Computed values

r²SCAN+rVV10 run on Cu2TaO4 (Pnma) finished: average volume per atom = 10.9 Å³/atom
DFT (r2SCAN) run on BaZnW2Te6 (P-1) finished: average volume per atom = 32.0 Å³/atom
DFT (r2SCAN) run on α-Cu2V2O7 finished: average volume per atom = 12.8 Å³/atom [observed: volume = 12.67 Å³/atom (diffraction)]
DFT (r2SCAN) run on Sn3Si3Bi (P3m1) finished: average volume per atom = 29.3 Å³/atom
r²SCAN0 run on orthorhombic Cs2BeCl4 (Pnma, #62) finished: average volume per atom = 31.0 Å³/atom
B3LYP run on monoclinic CaSmAlTiO6 (Pc, #7) finished: average volume per atom = 11.0 Å³/atom
r²SCAN+rVV10 run on monoclinic La2ZnNiS6 (P2_1, #4) finished: average volume per atom = 20.3 Å³/atom
DFT (r2SCAN) run on orthorhombic Rh3Sn (Pmmn, #59) finished: average volume per atom = 15.1 Å³/atom